Formula; Space group; System; Functional; Remark; Result; experiment
Ca4Al3Si; Pmm2; As substituting for Si, 1 in 4; DFT (LDA); -; DOS within ~0.4 eV of EF 0.615 states/eV per atom; -
CoLaGeN (100); P4/nmm; 3.8 Å thick; DFT-PBEsol; -; work function Φ 3.23 eV; -
Rh25Zr2; Immm; two solute atoms near each other; DFT (r2SCAN); doubtful; defect pairing energy (negative when pairing is favourable) 0.387 eV; -
AlIr3V2; P4/mmm; In incorporated on the Al sublattice, 1-in-4 replacement; AM05; -; DOS within ~0.4 eV of EF 0.820 states/eV per atom; -
TiZnN2 (010); Pna21; 16.2 Å thick; HLE16; -; ionization potential (IP) 5.65 eV; -
Fe4Mn3; R3m; -; DFT-PBEsol; not the ground state; average volume per atom 10.1 Å3/atom; -
Pt2Y3Si3; Cmcm; -; DFT-PBEsol; -; E_form -1.17 eV/atom; -
CsYMnBr6; P312; (11-20) surface, 10.5 Å film; HISS; -; calculated band gap 5.24 eV; -
AlScO3 (010); P21/m; 6.5 Å thick; DFT-PBEsol; -; calculated direct band gap 3.857 eV; -
Hg2TeBr3; P21/c; In incorporated on the Hg sublattice (4-fold site), 6.25% In-doped; rVV10; -; "net spin magnetic moment per cell 1 μ_B; largest on-site spin moment 0.232 μ_B"; -
Zr3C2S; P63/mmc; neutral Zr vacancy (3-fold site), supercell of 48 atoms; DFT (r2SCAN); -; DOS within ~0.4 eV of EF 0.199 states/eV per atom; -
VCsCl6 (110); F-43m; 10.6 Å thick; SevenNet-l3i5 (machine-learned potential); -; γ_surf 0.04 J m⁻²; -
NiTa2Si2; C2/m; -; DFT-PBEsol; -; average volume per atom 13.9 Å3/atom; -
CuAs2Se; P3m1; two-dimensional crystal, 2 monolayers; DFT (r2SCAN); doubtful; work function Φ 4.35 eV; -
AlZr3C2 MAX phase; -; Ge incorporated on the C sublattice, 25% Ge-doped; DFT (r2SCAN); -; DOS within ~0.4 eV of EF 0.400 states/eV per atom; -
Al6GaP4As3; R3m; neutral As vacancy (site 1 of 3), pure-element reservoirs, 42-atom supercell; PBEsol+D3(BJ); doubtful: it includes the strain energy of another functional's geometry; formation energy E_f 3.93 eV; -
AlPSe3; C2/m; neutral Se vacancy (next to 2 Al and 1 P), pure-element reservoirs, 30-atom supercell; r2SCAN+D3(BJ); doubtful; formation energy E_f 2.03 eV; -
PaCl4 (001); I41/amd; 11.2 Å thick; hybrid DFT (HSE06); -; total magnetic moment per atom 0.20 μ_B/atom; -
GaCuTi4N2; P-6m2; Au incorporated on the Cu sublattice, 1-in-4 replacement; DFT (r2SCAN); -; substitutional energy -1.08 eV; -
AlGa5InP7; Imm2; neutral Ga vacancy (site 1 of 5), pure-element reservoirs, 28-atom supercell; PET-OMAD-S (machine-learned potential); -; formation energy E_f 4.26 eV; -
Nb4Ru5Ir; P-1; -; WC; -; DOS within ~0.2 eV of EF 0.661 states/eV per atom; -
La2PtPd5; Pbam; Co substituting for Pt, 1 in 4; BEEF-vdW; -; "DOS within ~0.4 eV of EF 0.345 states/eV per atom; spin polarisation in the vicinity of the Fermi level -26.73 %; net spin magnetic moment per cell 1.666 μ_B; largest on-site spin moment 1.545 μ_B"; -
ZnAu2Ca2 (100); P4/mbm; 7.3 Å thick; PBEsol+D3; doubtful: it includes the strain energy of another functional's geometry; γ_surf 1.24 J m⁻²; -
orthorhombic MgSiN2; Pna21; -; r2SCAN0; -; "calculated max. energy gap near EF 6.795 eV; calculated electronic gap between occupied and empty levels 6.795 eV"; band gap = 5.6 eV (wurtzite-type superstructure, orthorhombic, powder, X-ray absorption and emission spectroscopy)
Pd5Mo; Cmmm; -; DFT-PBEsol; -; "DOS within ~0.2 eV of EF 0.876 states/eV per atom; VRH shear modulus G 90.82 GPa; aggregate Young's modulus Y (VRH) 239.7 GPa; polycrystalline Poisson's ratio ν (Hill average) 0.319; polycrystalline longitudinal sound velocity 5.357 km/s; polycrystalline transverse sound velocity 2.760 km/s"; -
Ir3Ca2Si; R-3m; -; DFT (r2SCAN); -; "a 5.495 Å; length of lattice vector c 11.84 Å"; -
ordered Ni5Si0.5Ge0.5; P-1; -; r2SCAN-L; -; total magnetic moment per atom 0.19 μ_B/atom; -
Ta3W2Mo; Pm; neutral W vacancy (8-fold site), 36-atom cell, from the pure elements; MACE-MPA-0 (machine-learned potential); -; formation energy E_f 3.86 eV; -
SnMgSr2; Fm-3m; -; PET-MAD-S 1.6 (machine-learned potential); -; "VRH shear modulus G 16.28 GPa; aggregate Young's modulus Y (VRH) 40.12 GPa; c11 35.29 GPa; c12 19.78 GPa; c44 26.62 GPa; polycrystalline Poisson's ratio ν (Hill average) 0.232"; -
RhIr2Mg6 (0001); P-3m1; 8.4 Å thick; DFT-PBEsol; -; γ_surf 1.19 J m⁻²; -
Ga5InTeSe5; -; neutral Se vacancy (site 1 of 5) in a sheet, supercell of 36 atoms; DFT (LDA); -; E_vac − E_CBM 4.76 eV; -
Al2AgCuS3Te; P1; -; hybrid DFT (HSE06); -; E_form -0.78 eV/atom; -